Ga₅Al₃TeSe₇ in P3m1 by HSE06+D3 -> V/N 25.9 Å³ per atom
V₅Ru in P4/mmm by r²SCAN -> calculated band gap 0.00 eV
Hf3Ru4Sb in R-3m by SevenNet-0 (machine-learned potential) (remark: without LO-TO splitting) -> maximum zone-center phonon frequency (no LO-TO splitting) 160 cm^-1
1T-TaS₂ by MN15-L -> D(E) averaged from about 0.4 eV below to about 0.4 eV above EF 0.450 states/eV per atom
Ta2NbS6 in P-31m by rev-vdW-DF2 -> V/N 19.1 Å³ per atom
HfMo₃Se₂Te₆ in P3m1 by HSE06 (remark: doubtful: it includes the strain energy of another functional's geometry) -> ΔEf -0.53 eV atom⁻¹
InYAl₂N₄ in P3m1, +1.5% isotropic strain within the (0001) plane by evGW@r²SCAN -> calculated band gap 2.64 eV
Mn₂IrCo₂CuAl₂ in I222 by PBEsol+DMFT -> long-time d-shell moment in the paramagnet (maximum over sites) 3.354 μ_B, largest equal-time local magnetic moment of any d shell 3.547 μ_B
WSnS₄ in Pmmn by HSE06+D3(BJ) -> calculated band gap 0.00 eV
SnGeSeTe in Pm, +1.5% isotropic strain within the (001) plane by rev-vdW-DF2 -> energy relative to the unstrained structure 2.522 meV per atom, mean in-plane stress (negative in compression) 0.998 GPa
U₂Co₃Al in P6₃/mmc by PBEsol (remark: without LO-TO splitting) -> maximum zone-center phonon frequency (no LO-TO splitting) 423 cm^-1
Co₇Ni in I4/mmm by PBEsol (remark: doubtful: it relaxed to a cell whose proportions differ from the given one's by over 8%) -> ΔEf 0.11 eV atom⁻¹
C₂H₄Sb₄ in Cc by HSE06+D3 (remark: doubtful) -> hole conductivity effective mass (directional harmonic mean) 0.720 mₑ
TiMoTaC₃ in C2/m by TPSS (remark: doubtful: it includes the strain energy of another functional's geometry) -> E − E(Imm2 ordering) 2.848 meV per atom
BaCu2P2 in P4/nmm, +3% biaxial strain in the (001) plane, other dimensions held by r²SCAN (remark: doubtful) -> energy relative to the unstrained structure 17.82 meV per atom
C22H14N2O2S in C2/c, +0.8% biaxial strain in the (100) plane by r²SCAN+D4 -> V/N 10.5 Å³ per atom; vs experiment: unstrained C22H14N2O2S (C2/c): volume 10.67 Å³/atom (293 K, diffraction)
Ba2SmMnS5 in Cmc21 by PBE -> lattice constant a 4.160 Å, lattice constant b 18.09 Å, c-axis lattice parameter 12.99 Å
Pt₅Ag₃ in R3̄m by TM (remark: doubtful) -> D(E) averaged from about 0.2 eV below to about 0.2 eV above EF 0.666 states/eV per atom
NiAu₈In₅ in Amm2 by PBEsol -> V/N 18.2 Å³ per atom
Sr₃V₂O₈ in C2, -0.8% isotropic strain within the (001) plane by r²SCAN (remark: doubtful) -> CBM effective mass 2.25 mₑ
TiTaRe4 in F-43m by HSE06 (remark: doubtful: it includes the strain energy of another functional's geometry) -> ΔEf -0.19 eV atom⁻¹
PbS in Amm2 by HSE06 -> calculated band gap 0.68 eV; vs experiment: PbS (galena, Fm-3m): band gap 0.4 eV
Rb₂CuNiCl₆ in P3̄m1, -1% isotropic strain within the (0001) plane by r²SCAN (remark: doubtful) -> net spin moment 0.30 μB/atom
SrGaSiH in P3m1, +1.2% biaxial strain in the (10-10) plane by PET-MAD-S 1.6+D3(BJ) (machine-learned potential) (remark: without LO-TO splitting) -> maximum zone-center phonon frequency (no LO-TO splitting) 1102 cm^-1